HfMo5CN5 in P3m1, -0.75% biaxial strain in the (0001) plane; DFT-PBE; unit-cell parameter a 2.881 Å; c lattice constant 17.25 Å; calculated density 9.914 g/cc; average nearest-neighbour interatomic distance 2.184 Å; shortest Mo–X distance (X in the first shell) 2.169 Å; longest Mo bond length in the first coordination shell 2.216 Å
Cu5Zn in P-3m1, #164, +2.4% biaxial strain parallel to (11-20); DFT-PBEsol; unit-cell parameter a 2.586 Å; c lattice constant 12.74 Å; calculated density 8.814 g/cc; average nearest-neighbour interatomic distance 2.503 Å; shortest Zn–X distance (X in the first shell) 2.503 Å; longest Zn bond length in the first coordination shell 2.659 Å
MgCdPb2O4 in I4mm, #107, -0.8% biaxial strain parallel to (001); r2SCAN+rVV10; unit-cell parameter a 5.714 Å; c lattice constant 25.58 Å; calculated density 7.337 g/cc; average nearest-neighbour interatomic distance 2.165 Å; shortest Pb–X distance (X in the first shell) 2.324 Å; longest Pb bond length in the first coordination shell 2.340 Å
ZnAl2SiO6 in P-3m1, #164; PBE+D3(BJ); unit-cell parameter a 2.912 Å; c lattice constant 14.02 Å; calculated density 3.926 g/cc; average nearest-neighbour interatomic distance 1.812 Å; shortest Si–X distance (X in the first shell) 1.884 Å; longest Si bond length in the first coordination shell 1.884 Å
Pb2SnTi3O9 in P4/mmm; DFT-PBE; unit-cell parameter a 3.962 Å; c lattice constant 11.88 Å; calculated density 7.307 g/cc; average nearest-neighbour interatomic distance 2.141 Å
MnP-type tungsten phosphide in Pnma, #62, +0.75% biaxial strain parallel to (001); DFT-PBE; unit-cell parameter a 5.799 Å; lattice constant b 3.294 Å; c lattice constant 6.216 Å; calculated density 12.02 g/cc; average nearest-neighbour interatomic distance 2.479 Å; shortest P–X distance (X in the first shell) 2.479 Å; vs experiment: WP (Pnma): a = 5.717, b = 3.238, c = 6.219 Å (diffraction, on the paper's own axes); unstrained WP (Pnma): density = 12.4 g/cm³
hafnia in Pbcn, #60, at p = 6 GPa; DFT-r2SCAN; unit-cell parameter a 4.905 Å; lattice constant b 5.625 Å; c lattice constant 5.149 Å; calculated density 9.841 g/cc; average nearest-neighbour interatomic distance 2.018 Å; mean distance between the hafnium site and the 6 closest atoms 2.080 Å; vs experiment: HfO2 (tetragonal, P42/nmc) at ambient pressure: density = 10 g/cm³ (high-temperature form)
Hf2Ta3WC6 in Cm, #8; DFT-PBE; unit-cell parameter a 13.89 Å; lattice constant b 3.192 Å; c lattice constant 6.376 Å; calculated density 13.95 g/cc; average nearest-neighbour interatomic distance 2.231 Å; β (conventional cell) 103.3 deg
Y2Sc2InGa2N7 in Imm2, +1% biaxial strain in the (010) plane; DFT-r2SCAN; unit-cell parameter a 3.240 Å; lattice constant b 4.656 Å; c lattice constant 22.55 Å; calculated density 6.053 g/cc; average nearest-neighbour interatomic distance 2.223 Å; shortest In–X distance (X in the first shell) 2.270 Å
Y2ScInN4 in Pmmm; DFT-PBE; unit-cell parameter a 3.390 Å; lattice constant b 4.755 Å; c lattice constant 6.759 Å; calculated density 6.000 g/cc; average nearest-neighbour interatomic distance 2.356 Å; shortest In–X distance (X in the first shell) 2.377 Å
TiCoNiSi6 in P3m1, #156, ε_[11-20] = -1%, uniaxial; DFT-PBE; unit-cell parameter a 3.697 Å; c lattice constant 10.87 Å; calculated density 4.344 g/cc; average nearest-neighbour interatomic distance 2.335 Å; shortest Ti–X distance (X in the first shell) 2.608 Å; longest Ti bond length in the first coordination shell 2.846 Å
W2MoReS8 in Cm, #8, -1% biaxial strain parallel to (100); PBE+D3(BJ); unit-cell parameter a 24.84 Å; lattice constant b 3.113 Å; c lattice constant 5.399 Å; calculated density 7.384 g/cc; average nearest-neighbour interatomic distance 2.393 Å; shortest Mo–X distance (X in the first shell) 2.395 Å